GGA-PBEsol predicts that ThPb2 (P4/nmm) has a volume of 30.1 A^3/atom.
GGA-PBEsol gives tetragonal W2CaBaO8 (I-4) (-1% equibiaxial strain in (001)) an ε_⊥ (normal to the (001) plane) of 1.023 %.
GGA-PBEsol gives Co3NiSi8 (Cmmm) (-0.8% biaxial strain in the (001) plane) a longest Ni bond length in the first coordination shell of 2.319 angstrom and an ε_⊥ (normal to the (001) plane) of 0.615 %.
GGA-PBEsol gives PbWSe4 (I41/a) (remark: without LO-TO splitting) a maximum zone-center phonon frequency (no LO-TO splitting) of 296 1/cm.
MACE-MPA-0 (machine-learned potential) predicts that monoclinic Bi4SbO4I (C2/m) (remark: without LO-TO splitting) has a maximum zone-center phonon frequency (no LO-TO splitting) of 435 1/cm.
MEAM (force field) gives Mn3Fe2Ni5 (P4/mmm) a lowest optical phonon frequency at Γ (imaginary shown as negative) of 81.51 1/cm.
GGA-PBEsol predicts that tetragonal Cu3Ni (I4/mmm) has a bulk resistivity × MFP, basal plane of 8.543 10⁻¹⁶ Ω m² and a ρλ figure of merit for c-axis transport of 7.342 10⁻¹⁶ Ω m².
GGA-PBE predicts that rhombohedral lithium hexafluorotantalate (R-3) has a volumetric mass density of 3.997 g/cc, a mean nearest-neighbour (NN) spacing of 1.940 angstrom, an a of 5.618 angstrom, a c-axis length of 13.77 angstrom and a mean distance between the tantalum site and the 6 closest atoms of 1.925 angstrom. Experimentally, LiTaF6 (R-3) has a = 5.32, c = 13.618 Å (299 K, synchrotron powder XRD).
r²SCAN predicts that cubic RuSi2 (Fm-3m) has a volume of 15.0 A^3/atom.
HSE predicts that a 2D sheet of Ga2TeSe (ε_biax = -0.5% in plane) has a computed smallest direct gap of 1.991 eV.
GGA-PBE predicts that orthorhombic Co4S5F3 (Imm2) has a ΔH_f of -0.65 eV per atom.
PBE+U predicts that Cs2VGe3O9 (P63/m) has a volume of 16.1 A^3/atom.
GGA-PBE predicts that thiospinel copper cobalt sulfide has a density of electronic states g(E) within roughly 0.4 eV on either side of the Fermi level of 0.488 states/eV per atom.
LDA gives cubic Ga2CoMn (Fm-3m) a computed E_g of 0.00 eV.
GGA-PBEsol gives WP2 (C2/m) (-2.25% uniaxial strain along [100]) an a of 8.271 angstrom, a b lattice parameter of 3.158 angstrom, a c-axis length of 7.470 angstrom, a volumetric mass density of 9.537 g/cc, a mean nearest-neighbour (NN) spacing of 2.362 angstrom and a smallest first-neighbour distance of phosphorus of 2.162 angstrom. In the lab, WP2 (alpha, monoclinic OsGe2-type, C2/m) shows a = 8.49, b = 3.162, c = 7.456 Å (single crystal, single-crystal X-ray diffraction, on the paper's own axes). In the lab, unstrained WP2 (α, C2/m) shows a density of 9.3 g/cm³.
GGA-PBEsol gives tetragonal niobyl arsenate (P4/nmm) a second-order elastic constant C33 of 125.6 GPa, a second-order elastic constant C44 of 43.47 GPa, a ν (Hill average) of 0.283, an aggregate compressional wave velocity V_P of 6.246 km/s, a v_t (polycrystal) of 3.438 km/s and a θ_D from elastic constants of 485.3 K.
r²SCAN predicts that orthorhombic CuYOS (Pmm2) (at a pressure of 10 GPa) has a computed E_g of 0.00 eV.
HSE06@PBE gives orthorhombic Al4GaInAs6 (C222) (+1.2% equibiaxial strain in (001)) a computed E_g of 1.78 eV.
PET-MAD-S 1.6 (machine-learned potential) gives cubic strontium hydride fluoride (F-43m) a ΔH_f of -2.46 eV per atom.
r²SCAN predicts that MnPS3 (C2/m) has a computed E_g of 1.68 eV. When MnPS3 (C2/m) is measured, the optical gap is 3.0 eV (monoclinic).
GGA-PBEsol predicts that tetragonal NbRuBa2O6 (P4/mmm) (at a pressure of 7.5 GPa) has a magnetic moment of 0.10 μB per atom.
PET-MAD-S 1.6 (machine-learned potential) predicts that orthorhombic NbTiSi4 (F222) has a lowest optical phonon frequency at Γ (imaginary shown as negative) of 199.4 1/cm.
r²SCAN predicts that orthorhombic AuCoNbY (Amm2) (-0.75% axial strain in the [001] direction) has an a of 4.015 angstrom, a b lattice parameter of 3.372 angstrom, a c-axis length of 11.07 angstrom, a volumetric mass density of 9.697 g/cc, a mean nearest-neighbour (NN) spacing of 2.655 angstrom and a smallest first-neighbour distance of yttrium of 2.621 angstrom.
GGA-PBE predicts that rhombohedral ZnAu4 (R-3m) (+2.4% biaxial strain parallel to (0001), zero out-of-plane strain) (remark: doubtful) has a density of electronic states g(E) within roughly 0.2 eV on either side of the Fermi level of 0.323 states/eV per atom and an E_strained − E_unstrained of 15.91 meV/atom.